Calculated properties

crystal; space group; case; experimental value; theory; remark; result
wurtzite InP; P63mc; at 1 GPa; -; GFN1-xTB (tight binding); -; lowest optical phonon at the zone centre (negative if imaginary) 43.87 cm⁻¹
GaSe; -; sheet; -; r2SCAN; -; lowest optical phonon at the zone centre (negative if imaginary) 58.87 cm⁻¹
WCo3PtNi3; P-4m2; +1% uniaxial strain along [110]; -; r2SCAN; -; magnetic moment 0.60 μB/atom
I2 Nb1 S1; -; two-dimensional structure; -; PBEsol; doubtful; electron affinity 4.77 eV
silver iron aluminum fluoride (Ag2FeAlF7); Imma; -; -; PBE+U; -; volume 13.5 Å³/atom
As2 Co1 Ni1 Si2; R3m; -; -; PBEsol; -; density of states within about 0.2 eV of the Fermi level 0.456 states/eV per atom
ScAlB2N4; P3m1; -; -; LDA; -; volume 8.7 Å³/atom
silver lithium tantalum sulfide (AgLiTa2S6); Cmmm; at 6 GPa; -; r2SCAN; -; density of states within about 0.2 eV of the Fermi level 0.146 states/eV per atom
Ni4 Si1 Ti3; Pm; -; -; PBEsol; -; "density 6.722 g/cm³; mean distance to the nearest neighbour 2.405 Å; lattice constant a 4.962 Å; lattice constant b 4.041 Å; lattice constant c 5.008 Å; β of the conventional cell 91.25 °"
intermetallic MgPbBi2; P4/mmm; -; -; LDA; -; volume 27.8 Å³/atom
C1 N1 V1 Zr1; R3m; -; -; SevenNet-0 (machine-learned potential); -; "elastic constant C44 62.77 GPa; Poisson's ratio (Hill average) 0.383; longitudinal speed of sound in a polycrystal 7.020 km/s; transverse speed of sound in a polycrystal 3.056 km/s; elastic Debye temperature 465.4 K"
C5 Pb1 Si4; R3m; -; -; GFN1-xTB (tight binding); -; "elastic constant C13 76.48 GPa; elastic constant C33 393.4 GPa; elastic constant C44 92.50 GPa; Poisson's ratio (Hill average) 0.240; longitudinal speed of sound in a polycrystal 8.053 km/s; transverse speed of sound in a polycrystal 4.712 km/s"
barium zirconium telluride (Ba2ZrTe4); I4/mmm; -; -; PBEsol; -; volume 37.4 Å³/atom
CaV2O6; Fm-3m; -; -; PBE; doubtful: the gap is so narrow that the bands may be crossed or inverted; calculated band gap 0.02 eV
tin silicide (Sn3Si); R3m; -; -; PBE; -; volume 32.3 Å³/atom
RuO2; Fm-3m; -; RuO2 (P42/mnm): band gap = 0 eV (a metal, no gap); LAK; -; calculated band gap 1.17 eV
Br1 In2 Sb1; P-6m2; -; -; rev-vdW-DF2; -; "density 5.260 g/cm³; mean distance to the nearest neighbour 2.901 Å; lattice constant a 3.864 Å; lattice constant c 21.06 Å; mean distance from the In site to its first shell of neighbours 2.914 Å"
Pb2 Se1 Te1; R-3m; in the Hg2SeTe lattice; unstrained PbSe0.5Te0.5 (alloy, Fm-3m): band gap = 0.3 eV (300 K, optical gap); PBEsol; -; calculated band gap 0.00 eV
intermetallic YCu4Al8; I4/mmm; -; a = 8.72, c = 5.16 Å (CeMn4Al8 type); PBE; -; "lattice constant a 8.806 Å; lattice constant c 5.139 Å; density 4.658 g/cm³; mean distance to the nearest neighbour 2.637 Å; shortest distance from Y to its first shell of neighbours 3.066 Å; longest distance from Y to its first shell of neighbours 3.368 Å"
tungsten diarsenide (WAs2); I4/mmm; -; -; rev-vdW-DF2; -; formation energy 0.27 eV/atom
zinc telluride (ZnTe); F-43m; -1.2% (001) biaxial strain; unstrained ZnTe (F-43m): volume = 28.22 Å³/atom (diffraction); revPBE+D3(BJ); -; volume 27.2 Å³/atom
hafnia (HfO2); P42/nmc; uniaxial strain ε = +1.2% along [001]; -; MACE-MPA-0+D3(BJ) (machine-learned potential); -; "energy relative to the unstrained cell 1.386 meV/atom; uniaxial stress, positive in tension 3.235 GPa"
C1 Ga1 Ge1 Nb1; R3m; -; -; PBE; -; "lattice constant a 3.359 Å; lattice constant c 21.37 Å; density 5.899 g/cm³; mean distance to the nearest neighbour 2.163 Å"
indium nickel fluoride (InNiF4); Pbcn; -; -; PBE+U; -; largest spin moment on one atom 1.820 μB